cubic Cr$_{3}$Si (chromium silicide) (Fm-3m), keeping the Co$_{3}$Si lattice by r2SCAN meta-GGA (remark: doubtful; without LO-TO splitting) => top zone-centre optical mode 441 cm⁻¹
rhombohedral La$_{2}$LuAlO$_{6}$ (lanthanum lutetium aluminum oxide) (R-3) by r2SCAN meta-GGA (remark: without LO-TO splitting) => top zone-centre optical mode 710 cm⁻¹
gamma-TiAl (P4/mmm) by rev-vdW-DF2 (remark: without LO-TO splitting) => top zone-centre optical mode 305 cm⁻¹
trigonal Ti$_{3}$NbAl$_{2}$N$_{2}$ (titanium niobium aluminum nitride) (P3m1) by GGA-PBEsol (remark: without LO-TO splitting) => top zone-centre optical mode 608 cm⁻¹
cubic Ba$_{2}$GaTaO$_{6}$ (barium gallium tantalum oxide) (Fm-3m) by GGA-PBEsol (remark: without LO-TO splitting) => top zone-centre optical mode 787 cm⁻¹
trigonal NbHf$_{2}$SiC$_{4}$ (P3m1), keeping the NbTi$_{2}$SiC$_{4}$ lattice by r2SCAN meta-GGA (remark: without LO-TO splitting) => top zone-centre optical mode 805 cm⁻¹
cubic SiB$_{6}$ (Pm-3m) by PET-OMat-S (machine-learned potential) (remark: without LO-TO splitting) => top zone-centre optical mode 1270 cm⁻¹
rhombohedral In$_{7}$N$_{3}$Sb$_{4}$ (R3) by r2SCAN meta-GGA (remark: without LO-TO splitting) => top zone-centre optical mode 475 cm⁻¹
orthorhombic Sc$_{4}$In$_{2}$AsTe (Cmmm) by PET-OMat-S (machine-learned potential) (remark: without LO-TO splitting) => top zone-centre optical mode 226 cm⁻¹
tetragonal V-Rh-Ga compound VRhGa (I4mm) by GGA-PBEsol (remark: without LO-TO splitting) => top zone-centre optical mode 298 cm⁻¹
hexagonal CsCdP (cesium cadmium phosphide) (P6$_{3}$/mmc) by r2SCAN meta-GGA (remark: without LO-TO splitting) => top zone-centre optical mode 264 cm⁻¹
cubic Co-Al compound CoAl$_{7}$ (Fm-3m), keeping the CoPd$_{7}$ lattice by PET-OMat-S (machine-learned potential) (remark: without LO-TO splitting) => top zone-centre optical mode 393 cm⁻¹
monoclinic In$_{4}$SnO$_{8}$ (indium tin oxide) (C2/m) by MACE-MPA-0 (machine-learned potential) (remark: without LO-TO splitting) => top zone-centre optical mode 643 cm⁻¹
rocksalt BaO, (001) in-plane biaxial strain of +1%, no out-of-plane cell relaxation by r2SCAN meta-GGA (remark: doubtful: two programs disagree under PBEsol; without LO-TO splitting) => top zone-centre optical mode 111 cm⁻¹ [observed: unstrained BaO (Fm-3m): highest zone-centre phonon 146 cm⁻¹ (infrared TO mode)]
tetragonal RbCsMgBrCl$_{3}$ (I4mm), +1% isotropic strain within the (001) plane by r2SCAN meta-GGA (remark: without LO-TO splitting) => top zone-centre optical mode 262 cm⁻¹
orthorhombic Al$_{2}$Ga$_{2}$SbAs$_{3}$ (Pmm2), (001) in-plane biaxial strain of +1.5%, no out-of-plane cell relaxation by HSE06 hybrid DFT (remark: without LO-TO splitting) => top zone-centre optical mode 367 cm⁻¹
Pb3Sn2SeTe4 (I4mm) by GGA-PBEsol (remark: without LO-TO splitting) => top zone-centre optical mode 120 cm⁻¹
ScAlN2 (P3m1) by r2SCAN meta-GGA (remark: without LO-TO splitting) => top zone-centre optical mode 690 cm⁻¹
1T-TiS$_{2}$ by HSE06+D3(BJ) (remark: without LO-TO splitting) => top zone-centre optical mode 415 cm⁻¹
Ti3Cu (Pm-3n), on the lattice of Ti3Au by HISS+SOC (remark: without LO-TO splitting) => top zone-centre optical mode 298 cm⁻¹
trigonal NbTaSi$_{2}$C$_{4}$ (P3m1), [11-20] axis strained by -2.4%, remaining dimensions unchanged by r2SCAN meta-GGA (remark: without LO-TO splitting) => top zone-centre optical mode 744 cm⁻¹
wurtzite CdSe (P63mc), -1% biaxial strain in the (10-10) plane by r2SCAN meta-GGA (remark: without LO-TO splitting) => top zone-centre optical mode 187 cm⁻¹
monoclinic Ba$_{4}$Hg$_{2}$BiAsSb$_{2}$ (Pm) by GGA-PBEsol (remark: without LO-TO splitting) => top zone-centre optical mode 156 cm⁻¹
Cu3AsSe4 (I-42m), +0.8% uniaxial strain along [001] by r2SCAN meta-GGA (remark: without LO-TO splitting) => top zone-centre optical mode 226 cm⁻¹